{"formula": "AlInPSb", "sg": "#156", "case": "on the lattice of GaAlPSb", "xc": "optB86b-vdW", "computed band gap [eV]": 0.00}
{"formula": "Zn₂MgO₃", "sg": "#9", "xc": "DFT-PBEsol", "formation energy [eV/atom]": -1.89}
{"formula": "TaSbSe₅", "sg": "#107", "xc": "revTPSS", "remark": "doubtful: it includes the strain energy of another functional's geometry", "formation energy [eV/atom]": 0.06}
{"formula": "SnCoH₃", "sg": "#63", "case": "+3% uniaxial strain along [001], other dimensions held", "xc": "DFT (LDA)", "density of states within about 0.2 eV of the Fermi level [states/eV per atom]": 0.347, "energy relative to the unstrained cell [meV/atom]": 3.267, "uniaxial stress, positive in tension [GPa]": 3.439}
{"formula": "bismuth triselenide", "sg": "#62", "case": "-3% biaxial strain in the (010) plane", "xc": "DFT (LDA)", "volume [Å³/atom]": 26.2, "lab value": "unstrained Bi2Se3 (Pnma): volume = 28.11 Å³/atom (diffraction)"}
{"formula": "TiSTe", "sg": "#187", "xc": "optB86b-vdW", "volume [Å³/atom]": 22.4}
{"formula": "Al₃Ga₂P₅", "sg": "#119", "case": "on the lattice of Ga2Al3As5", "xc": "DFT-PBE", "mean distance to the nearest neighbour [Å]": 2.482, "mean distance from the P site to its 4 nearest neighbours [Å]": 2.485}
{"formula": "Zn₃LuPAs₂", "sg": "#187", "case": "+1% uniaxial strain along [0001]", "xc": "DFT (LDA)", "mean transverse strain [%]": -0.100}
{"formula": "PbCdAg₂", "sg": "#216", "xc": "revPBE", "density of states within about 0.2 eV of the Fermi level [states/eV per atom]": 0.362, "mean Fermi velocity [10⁵ m/s]": 10.67}
{"formula": "AuNaH₂O₂", "sg": "#6", "case": "at 12 GPa", "xc": "DFT-PBEsol", "remark": "doubtful: the cell's symmetry or starting geometry may have kept it from a lower structure", "volume [Å³/atom]": 9.2}
{"formula": "FeCr3S8", "sg": "R-3", "xc": "DFT-PBEsol", "volume [Å³/atom]": 14.2}
{"formula": "K2CdCoP2", "sg": "Cmce", "xc": "DFT-PBE", "lattice constant a [Å]": 12.09, "lattice constant b [Å]": 15.57, "lattice constant c [Å]": 6.090}